When ordered ZnS0.6Se0.2Te0.2 in Imm2 (ε_biax = -1% in the (001) plane) is calculated with r2SCAN, the a is 3.928 Å, the cell length b is 3.929 Å, the c-axis length is 28.06 Å, the theoretical density is 4.830 g/cc, the mean nearest-neighbor separation is 2.393 Å and the smallest first-neighbour distance of sulfur is 2.352 Å. When YScSi2O7 in C2 is calculated with r2SCAN, the a is 6.716 Å, the cell length b is 8.678 Å, the c-axis length is 4.684 Å, the theoretical density is 3.752 g/cc, the mean nearest-neighbor separation is 1.724 Å and the conventional unit-cell parameter β is 101.6 degrees. When GeHf5N8 in I-4 is calculated with PBE, the a is 7.491 Å, the c-axis length is 6.653 Å, the theoretical density is 9.582 g/cc, the mean nearest-neighbor separation is 1.986 Å, the smallest first-neighbour distance of nitrogen is 1.913 Å and the longest N–X distance (X = first-shell neighbor) is 2.243 Å. We ran PBEsol on NiCu2Zn in P4/mmm (ε_biax = -0.8% in the (001) plane) and found that its a is 3.513 Å, its c-axis length is 3.682 Å, its theoretical density is 9.181 g/cc, its mean nearest-neighbor separation is 2.484 Å, its smallest first-neighbour distance of nickel is 2.484 Å and its longest Ni–X distance (X = first-shell neighbor) is 2.544 Å. As measured, unstrained NiCu2Zn (P4/mmm) has a = 3.635, c = 3.635 Å.